DFT results

[DFT (PBEsol)] In2Al4N3As3 in P3m1, on the lattice of In2Al4N3P3: lowest optical phonon frequency at Γ (imaginary shown as negative) = 26.65 cm^-1
[WC] Al2GaN3 in Imm2, #44, +1.5% uniaxial deformation along [001], cell otherwise fixed: calculated band gap = 3.18 eV [expt.: Al2GaN3 (alloy, P63mc): band gap = 4.87 eV (film, optical transmittance and reflectance)]